Rb3K2CuP2 in R-3m by HISS => mean atomic volume 31 Å3/atom
Li₃AgO₄ in Pmmm by OFR2 => mean atomic volume 12 Å3/atom
Nb₅Rh in P2/m by r²SCAN+SOC => mean atomic volume 17 Å3/atom
RuCoGaGe in F4̄3m by PBEsol => mean atomic volume 13 Å3/atom
InGaAl2B2P6 in P1 by PBEsol => mean atomic volume 18 Å3/atom
Zn₂As₂O₇ (zinc pyroarsenate) in P1̄ by MACE-MPA-0 (machine-learned potential) => mean atomic volume 13 Å3/atom; vs observed: Zn2As2O7 (C2/c): volume 12.13 Å³/atom (240 K, diffraction)
La₂Ir₂Cu in Immm by PET-MAD-S 1.6 (machine-learned potential) => mean atomic volume 21 Å3/atom
AlGa3Te10 in P1 by PET-OMAD-S+D3(BJ) (machine-learned potential) => mean atomic volume 28 Å3/atom
Fe₂Pd₄Ni₅ in C2/m by EAM (force field) => mean atomic volume 13 Å3/atom
KTlAu₂I₄ in I222 by WC => mean atomic volume 35 Å3/atom
V₂WFe₄Ga in Pmmm by r2SCAN (remark: doubtful) => mean atomic volume 13 Å3/atom
Mg₃La₃Pt₂Pd in P6̄2m by r2SCAN => mean atomic volume 24 Å3/atom
Mg8HfZr3Pb4 in I4/mmm by HISS => mean atomic volume 22 Å3/atom
Mg₈Ru₃RhIr₂Au₂ in Pm by PBEsol => mean atomic volume 15 Å3/atom
TaW₃Mo₂ in P4/mmm by vdW-DF3-opt1 => mean atomic volume 16 Å3/atom
Ni₃Fe in P6₃/mmc by PBEsol => mean atomic volume 11 Å3/atom; vs observed: Ni3Fe (Pm-3m): volume 11.14 Å³/atom (diffraction)
MgZnO₂ in Pmmn by SevenNet-0 (machine-learned potential) => mean atomic volume 10 Å3/atom
ZrMnRhGe in F4̄3m by SevenNet-l3i5 (machine-learned potential) => mean atomic volume 15 Å3/atom
Zr3Sn in Cmcm by PBEsol => mean atomic volume 22 Å3/atom; vs observed: Zr3Sn (Pm-3n): volume 22.31 Å³/atom (diffraction)
AgGaS₂O₈ in C2/m by PBEsol => mean atomic volume 13 Å3/atom
Al₃Ga₃PAs₂Sb₃ in Cm by r2SCAN => mean atomic volume 25 Å3/atom
IrAsSe in P213 by r2SCAN => mean atomic volume 18 Å3/atom
LaRuZn in P6̄2m by PET-MAD-S 1.6 (machine-learned potential) => mean atomic volume 20 Å3/atom
rock-salt HfN in Fm-3m by PBEsol => mean atomic volume 11 Å3/atom; vs observed: volume 11.53 Å³/atom (diffraction)
CsICl6 in R-3m by r2SCAN => mean atomic volume 33 Å3/atom
layered perovskite NaLaTiO₄ by HSE06 => mean atomic volume 13 Å3/atom
RhMnNi₂Se₈ in C2/m by rVV10 (remark: not the ground state) => mean atomic volume 20 Å3/atom
Sr₄MgZnSbAs₃ in Cm by r2SCAN => mean atomic volume 29 Å3/atom
Ba2Ag2Al2GaSn3 in C2 by SevenNet-l3i5 (machine-learned potential) => mean atomic volume 27 Å3/atom
CsRbPbCd₂Se₄ in Cm by r2SCAN => mean atomic volume 33 Å3/atom
HfCoSi in P4/nmm by r²SCAN+rVV10 => mean atomic volume 14 Å3/atom
Pd₂Pt₆In in Imm2 by PBEsol => mean atomic volume 15 Å3/atom